Calculated properties

| compound | symmetry | case | method | remark | computed electronic band gap [eV] | experiment |
|---|---|---|---|---|---|---|
| CdSb | Pbca | - | rev-vdW-DF2 | - | 0.00 | band gap = 0.5 eV |
| Li2WO4 | R-3 | - | HSE | - | 6.89 | optical gap = 4.1 eV (direct-transition Tauc fit, Kubelka-Munk Tauc plot) |
| alpha-ClCs | - | using the r2SCAN-rVV10 relaxed structure | HSE06, changed by as much as spin-orbit coupling changes the semilocal one | - | 6.59 | band gap = 8.3 eV (ClCs type, mostly low-temperature values) |
| β-F2Pb | - | - | GGA-PBEsol | - | 4.31 | band gap = 5.0 eV (cubic) |
| seligmannite (AsCuPbS3) | - | - | PBE0 | - | 2.45 | band gap = 1.31 eV (orthorhombic) |
| stannite-type Cu2GeSe4Zn | - | single point on the HSE06 geometry | DD-r2SCANH with spin-orbit coupling | - | 0.57 | Cu2GeSe4Zn (I-4): band gap = 1.38 eV (powder, diffuse reflectance) |
| rutile CoF2 | - | - | r²SCAN | - | 1.78 | - |
| BiSbTeSe2 | R3m | - | BLYP | it relaxed far from the starting structure | 0.71 | BiSbTeSe2 (phase not stated): band gap = 0.3 eV (single crystal, approximate, bulk gap of topological insulator) |